Cu₂MnOSe₃Sn [#8] by PBEsol+SOC => magnetic moment per atom 0.62 μB per atom
CGa₂Mn₂Y [#123], -2% uniaxial strain along [100] by DFT-PBEsol => magnetic moment per atom 0.28 μB per atom
GeMn₂Se₄ [#65] by DFT (LDA) (remark: not the ground state) => magnetic moment per atom 0.00 μB per atom
CoNi [#221] by TM => magnetic moment per atom 1.24 μB per atom [experimental value: CoNi (alloy, Fm-3m): saturation moment per atom 1.235 μB (magnetic induction)]
CoGa₂Se₄ [#121], +1.5% biaxial strain in the (001) plane by DFT (LDA) => magnetic moment per atom 0.00 μB per atom
CoO₂Se₂Sr₂Zn [#156], -0.5% uniaxial strain along [11-20] by LDA+U (remark: not the ground state) => magnetic moment per atom 0.38 μB per atom
CoFeSiTi [#216], on the lattice of CrFeCoSi by DFT-HSE06 => magnetic moment per atom 0.25 μB per atom [experimental value: unstrained CoFeSiTi (F-43m): saturation moment per atom 0.3108 μB (magnetometry)]
OsPt₂V [#123] by r²SCAN+rVV10 => magnetic moment per atom 0.13 μB per atom